Ag2NiSn (Fm-3m) by DFT-PBE -> density of states within about 0.2 eV of the Fermi level 0.497 states/eV per atom, mean Fermi velocity 6.551 10⁵ m/s
cubic NbBaO$_3$ by DFT (LDA) -> density of states within about 0.2 eV of the Fermi level 0.258 states/eV per atom
monoclinic Ga$_4$P$_2$AsSb (Cm) by DFT-PBE -> energy of formation -0.30 eV/atom
cubic iron(II) aluminate (FeAl$_2$O$_4$) (Fd-3m), +1.5% (001) biaxial strain by PET-OMat-S (machine-learned potential) -> volume 10.1 Å³/atom; vs experiment: unstrained FeAl2O4 (Fd-3m): volume = 9.69 Å³/atom (diffraction)
monoclinic niobium oxide phosphate (NbPO$_5$) (Cc), in the unit cell of NbSbO$_5$ by r²SCANh -> theoretical band gap 3.90 eV
trigonal Al$_2$InAs$_2$Sb (P3m1) by DFT-r2SCAN -> elastic Debye temperature 299.8 K
orthorhombic In$_3$Cr$_2$Ti$_{11}$ (Pmm2) by DFT-PBE -> energy of formation 0.01 eV/atom
tetragonal CuFe (P4/mmm) by PET-OMat-S (machine-learned potential) -> volume 11.8 Å³/atom
BaSrPI (R3m) by HSE06@PBE -> theoretical smallest direct gap 2.152 eV
trigonal Pt$_3$Co$_5$Ni$_2$ (P3m1) by DFT-PBEsol -> density of states within about 0.2 eV of the Fermi level 0.946 states/eV per atom, spin polarisation near the Fermi level -53.15 %, largest spin moment on one atom 1.853 μB
ZrMoN2 (P-6m2) by PET-OMAD-S (machine-learned potential) -> volume 10.7 Å³/atom
cubic Ir$_2$Sr (Fd-3m) by PET-MAD-S 1.6 (machine-learned potential) -> lowest optical phonon at the zone centre (negative if imaginary) -31.28 cm⁻¹